Calculated properties

Q: What does r2SCAN give for MnCo₇ intermetallic (space group Fm-3m)?
A: The theoretical density is 8.680 g/cm3, the average nearest-neighbor distance is 2.510 Å, the unit cell dimension a is 7.099 Å and the avg. NN distance at the Co site (12 neighbors) is 2.510 Å.

Task: estimate the r2SCAN result for Cd3Al3Sb2AsSe3 (space group Cm).
Answer: theoretical density 4.856 g/cm3, average nearest-neighbor distance 2.530 Å, unit cell dimension a 7.398 Å, unit-cell edge length b 12.82 Å, cell parameter along the c axis 7.439 Å and angle β between the conventional lattice vectors a and c 109.3 degrees

Task: estimate the HSE06 result for SrCaNCl (space group R-3m).
Answer: theoretical smallest direct gap 3.188 eV

Q: What does PBEsol give for RuCu₂ intermetallic (space group P-3m1)?
A: The ρ(300 K) is 12.1 μΩ·cm.

Task: estimate the HSE06 result for TiHf intermetallic (space group Pmma) (remark: doubtful: it includes the strain energy of another functional's geometry).
Answer: E_f 0.05 eV/atom

Q: What does TM give for Nb₂S₃O (space group Pm) (remark: doubtful: it includes the strain energy of another functional's geometry)?
A: The E_f is -1.45 eV/atom.

Task: estimate the r²SCAN+D3(BJ) result for CdSiS3 (space group R-3).
Answer: atomic volume 18.7 Å³ per atom

Q: What does HSE06 give for Al2NP (space group R3m) (at 5 GPa)?
A: The theoretical electronic band gap is 0.33 eV.

Task: estimate the PBEsol result for Nb₂TaVC₂ (niobium tantalum vanadium carbide) (space group Cm).
Answer: ρ(300 K) 23.2 μΩ·cm

In experiments on ScTe (P63/mmc), the volume is 24.71 Å³/atom (293 K, diffraction).
Q: What does rev-vdW-DF2 give for scandium monotelluride (space group P-6m2)?
A: The atomic volume is 25.0 Å³ per atom.

Task: estimate the PBEsol+SOC result for CoNi₂In₃ intermetallic (space group P4/mmm).
Answer: N(E) within ~0.2 eV of EF 0.599 states/eV per atom, largest local spin magnetic moment μ_spin 0.662 μ_B and largest orbital moment magnitude on any atom 0.050 μ_B

Task: estimate the SevenNet-l3i5 (machine-learned potential) result for Ta4AuIn3 (space group P4/mmm).
Answer: C44 41.32 GPa, isotropic Poisson ratio (VRH) 0.426, polycrystalline longitudinal elastic wave velocity vl 3.694 km/s, transverse sound velocity vt of the polycrystalline aggregate 1.327 km/s and Debye temperature derived from elastic moduli 168.8 K